r2SCAN+rVV10 gives CsLiAlF$_5$ in Imma a volume per atom of 14.2 Å^3/atom. DFT-PBEsol gives Sc2Mg12N3 in R-3m a volume per atom of 18.5 Å^3/atom. r2SCAN+rVV10 predicts that Ta$_4$WSb$_3$As in Cm has a volume per atom of 19.8 Å^3/atom. In the lab, PdS2 (Pbca) shows a volume of 18.99 Å³/atom (diffraction). r2SCAN+rVV10 gives PdS$_2$ in C2/c a volume per atom of 17.9 Å^3/atom. DFT-r2SCAN predicts that V$_2$WRe in P4$_2$/mmc has a volume per atom of 14.5 Å^3/atom. DFT-r2SCAN gives Ti3InC2 in P63/mmc a volume per atom of 13.4 Å^3/atom. DFT-r2SCAN gives CaAs2O6 in P63/mcm a volume per atom of 11.6 Å^3/atom. DFT-r2SCAN gives Ca3SnTe4 in Pm-3m a volume per atom of 32.5 Å^3/atom. In experiments on ZnPo (F-43m), the volume is 31.39 Å³/atom (diffraction). DFT-r2SCAN predicts that zinc blende ZnPo has a volume per atom of 31.6 Å^3/atom. DFT-r2SCAN gives Cs4PrDy2BiSeS7 in R3m a volume per atom of 30.6 Å^3/atom. DFT-r2SCAN gives CdSbAs in Pna2$_1$ a volume per atom of 31.7 Å^3/atom. rev-vdW-DF2 predicts that Mg2Sb2Te5 in P-3m1 has a volume per atom of 30.1 Å^3/atom. r2SCAN+rVV10 predicts that BiCoSe in P213 has a volume per atom of 18.9 Å^3/atom. DFT-r2SCAN gives OsWRe$_2$O$_{12}$ in R-3m a volume per atom of 13.2 Å^3/atom. DFT-r2SCAN gives GaGeO$_2$N in C2/m a volume per atom of 10.4 Å^3/atom. DFT-r2SCAN gives La$_6$Mg$_{23}$Si in Fm-3m a volume per atom of 26.3 Å^3/atom.